Calculated properties

Experimentally, EuAgAs (P63/mmc) has a saturation moment per atom of 2.25 μB (single crystal, in a saturating field, along c, 2 K, dc magnetization at 9 T). When EuAgAs (P63/mmc) is calculated with DFT-PBE, the net spin moment is 2.33 μB per atom.
We ran r2SCANh on Sr2FeInO5 (Ima2) and found that its net spin moment is 0.00 μB per atom.
We ran DFT (r2SCAN) on Li7Sm2Os (P4/mmm) (remark: 4f moments left out) and found that its net spin moment is 0.00 μB per atom.
We ran r2SCAN+D4 on Sb2Te2S (R-3m) and found that its net spin moment is 0.00 μB per atom.
We ran DFT-PBE on Rh2ZrGa (I4/mmm) and found that its net spin moment is 0.00 μB per atom.
When Rb2KTlF6 (Fm-3m) is calculated with hybrid DFT (HSE06), the net spin moment is 0.00 μB per atom.
When delafossite YCuO2 (R-3m) is calculated with r2SCAN+rVV10, the net spin moment is 0.00 μB per atom.
We ran DFT (r2SCAN) on La3Eu2Pb3 (P63/mcm) and found that its net spin moment is 0.12 μB per atom.
When NaRuO2 (C2/m) is calculated with r2SCAN+rVV10, the net spin moment is 0.25 μB per atom.
We ran DFT (r2SCAN) on Zr5Cr5P5H3 (Pmmn) and found that its net spin moment is 0.00 μB per atom.
When LiBaPdSi2 (P4/nmm) is calculated with r2SCAN+rVV10, the net spin moment is 0.00 μB per atom.
When amblygonite (LiAl(PO4)F) is calculated with DFT (r2SCAN), the net spin moment is 0.00 μB per atom.